First-principles data

Task: estimate the SevenNet-l3i5 (machine-learned potential) result for ordered Hf₀.₂₅Zr₀.₇₅O₂ [Pmm2, No. 25].
Answer: mean atomic volume 21.6 Å^3/atom

Q: What does TPSS give for orthorhombic Ti₂La₂O₇ [Cmc2₁, No. 36] (-3.6% [010] uniaxial strain)?
A: The calculated direct band gap is 3.058 eV.
When unstrained Ti2La2O7 (monoclinic perovskite, P21) is measured, the band gap is 3.8 eV.

Q: What does SevenNet-0 (machine-learned potential) give for SnMgN₂ [R3m, No. 160]?
A: The E_form is -0.27 eV/atom.

Q: What does GW (G₀W₀@PBE) give for 1T-SnSSe (+1% biaxial strain parallel to (0001))?
A: The calculated band gap is 1.17 eV.
When SnSSe (alloy, P-3m1) is measured, the band gap is 1.59 eV (nanostructure, diffuse reflectance).

Q: What does rigid-ion Morse (force field) give for ordered Mg₀.₅Zn₀.₅O [Pmm2, No. 25]?
A: The mean atomic volume is 9.3 Å^3/atom.

Task: estimate the PBE+D3(BJ) result for CsCl-type CsH [Pm-3m] (+2.25% shear strain between [110] and [001]).
Answer: average high-frequency dielectric constant 3.557

Task: estimate the GGA-PBE result for CoFe₂Si [P4/mmm, No. 123].
Answer: lowest ω_opt(Γ) (< 0 if imaginary) 157.8 cm-1

Q: What does PET-OMAD-S (machine-learned potential) give for CuAgCl₂ [R3m, No. 160]?
A: The isotropic shear modulus μ (Hill approximation) is 5.90 GPa, the Young's modulus (Voigt–Reuss–Hill average) is 16.99 GPa, the elastic stiffness coefficient c11 is 48.48 GPa, the elastic stiffness coefficient c12 is 37.39 GPa, the elastic stiffness coefficient c13 is 46.73 GPa and the elastic stiffness coefficient c33 is 88.02 GPa.

Task: estimate the HSE06@PBE result for WHfO₅ [Pmn2₁, No. 31] (+1% biaxial strain parallel to (010)).
Answer: calculated band gap 2.39 eV

Q: What does GGA-PBE give for CoSi [Pnma]?
A: The net magnetization is 0.14 μ_B/atom.

Task: estimate the GW (G₀W₀@PBEsol) result for ordered Ga₀.₂₅Al₀.₇₅N [P4̄3m, No. 215].
Answer: calculated direct band gap 4.774 eV
Experiment gives Ga0.25Al0.75N (alloy, P63mc) a band gap of 5.2 eV (film, doped, 295 K, photoluminescence).

Q: What does PET-OMAD-S (machine-learned potential) give for CaCu₂SiTe₄ [I4̄2m, No. 121]?
A: The mean atomic volume is 28.7 Å^3/atom.

Task: estimate the GGA-PBE result for Cd₄CsAs₃ [P4/mmm, No. 123] (remark: without LO-TO splitting).
Answer: highest Γ-point phonon frequency 175 cm-1

Task: estimate the GFN1-xTB (tight binding) result for β-tin Si [I4₁/amd, No. 141] (-1.2% [110] uniaxial strain).
Answer: electronic DOS in a window of about ±0.2 eV centered on the Fermi energy 0.522 states/eV per atom, Fermi velocity averaged over the Fermi surface 8.138 10⁵ m/s, strain energy 1.342 meV/atom and applied uniaxial stress (σ > 0 for tension) -1.945 GPa

Task: estimate the r²SCAN result for SnCdZn₃Ag₃ [Pmm2, No. 25] (-1.6% biaxial strain parallel to (100)) (remark: doubtful: the k-mesh, or the interpolation on it, may be too coarse).
Answer: electronic DOS in a window of about ±0.2 eV centered on the Fermi energy 0.295 states/eV per atom

Q: What does vdW-DF-C09 give for SnGe₂SiO₈ [Imm2, No. 44] (at 4 GPa)?
A: The effective mass of electrons is 0.26 m_e.

Q: What does GGA-PBEsol give for MoCo3GeSi3 [R3] (at 4 GPa)?
A: The electronic DOS in a window of about ±0.2 eV centered on the Fermi energy is 0.731 states/eV per atom.

Q: What does vdW-DF-C09 give for Te-I (at 4.5 GPa)?
A: The calculated band gap is 0.00 eV.
In the lab, Te (trigonal, P3121) at ambient pressure shows a band gap of 0.32 eV (quoted from earlier literature).

Task: estimate the GGA-PBE result for Si2N2O [Cmc21].
Answer: mean atomic volume 12.2 Å^3/atom
Experiment gives it a volume of 11.70 Å³/atom (diffraction).

Q: What does GGA-PBE give for ScAlIn2N4 [P2/m] (+1% biaxial strain in the (001) plane)?
A: The lowest ω_opt(Γ) (< 0 if imaginary) is 113.7 cm-1.

Task: estimate the LDA result for Mo₃NbS₇Se [P3m1, No. 156] (at 4 GPa).
Answer: electronic DOS in a window of about ±0.4 eV centered on the Fermi energy 0.197 states/eV per atom

Q: What does PET-OMat-S (machine-learned potential) give for ordered Ge₀.₁₂₅Si₀.₈₇₅ [R3m, No. 160] (+1.6% biaxial strain parallel to (0001))?
A: The strain energy is 6.571 meV/atom and the mean in-plane stress σ∥ (positive = tensile) is 3.072 GPa.

Q: What does RPBE+D3 give for AuSbTe₂ [R3̄m, No. 166]?
A: The density of states at the Fermi level is 0.367 states/eV per atom.

Q: What does GGA-PBE give for CuAu-ordered InGaP2 [P-4m2]?
A: The volumetric mass density is 4.347 g cm⁻³, the avg. NN distance rNN is 2.449 Å, the lattice parameter a is 4.041 Å, the unit cell dimension c is 5.765 Å and the average nearest-neighbor distance at the 4-coordinate P site is 2.484 Å.